Calculations on YSc2InN4 (space group #99) (+2.25% biaxial strain in (001), no Poisson relaxation) with MS0 yield a computed minimum direct band gap of 0.982 eV.
With HSE06, we obtain for ZnHfO3 (space group #161) (+0.75% strain applied along the [1-100] axis) a computed minimum direct band gap of 5.345 eV.
With HISS, we obtain for Mg2Hg2S3Se (space group #160) ((11-20) biaxial strain, ε = -2%) a computed minimum direct band gap of 1.473 eV, a strain energy of 5.685 meV per atom and a mean in-plane normal stress in the tension-positive convention of -1.825 GPa.
With HSE06, we obtain for CaIn2PbBr6 (space group #146) (+1.5% strain applied along the [0001] axis) a computed minimum direct band gap of 3.878 eV.
With HSE06, we obtain for ordered AlP0.25As0.75 (space group #156) a computed minimum direct band gap of 2.580 eV.
Calculations on BeAg2GeS4 (space group I-4) with r2SCAN yield a computed minimum direct band gap of 1.963 eV.
Calculations on HfSiO4 (space group I41/amd) with HSE06 yield a computed minimum direct band gap of 7.561 eV.
With M05, we obtain for Sr3SiO5 (space group #215) (with the lattice vectors of Ba3SiO5) a computed minimum direct band gap of 5.176 eV.
Calculations on SrS2 (space group C2/c) with B3PW91 yield a computed minimum direct band gap of 2.958 eV.
Experimentally, ScCuO2 (3-layer polytype, R-3m) has an optical gap of 3.88 eV (powder, UV-vis absorption spectra). Calculations on ScCuO2 (space group #113) with evGW0@r2SCAN yield a computed minimum direct band gap of 1.951 eV.
With HSE06, we obtain for Mg2SiSeS3 (space group #1) a computed minimum direct band gap of 3.981 eV.
Calculations on Ba2CN2Cl2 (space group #12) (with the lattice vectors of Sr2CN2Cl2) with HSE06 yield a computed minimum direct band gap of 5.458 eV.
As measured, SiC (cubic, F-43m) at ambient pressure has a smallest direct gap of 6.0 eV (300 K). Calculations on 4H-SiC (at p = 7.5 GPa) with HSE06 yield a computed minimum direct band gap of 4.467 eV.
With HSE06, we obtain for Sc2ZnHfO6 (space group R3) a computed minimum direct band gap of 6.189 eV and a m_h* (harmonic average over directions) of 1.811 mₑ.
Experimentally, ScPb2NbO6 (alloy, Pm-3m) has a band gap of 3.2 eV (optical absorption edge). Calculations on ScPb2NbO6 (space group #38) with CAM-B3LYP yield a computed minimum direct band gap of 6.747 eV.
Calculations on CsLi2F3 (space group #139) with GW (G₀W₀@HSE06) yield a computed minimum direct band gap of 11.79 eV.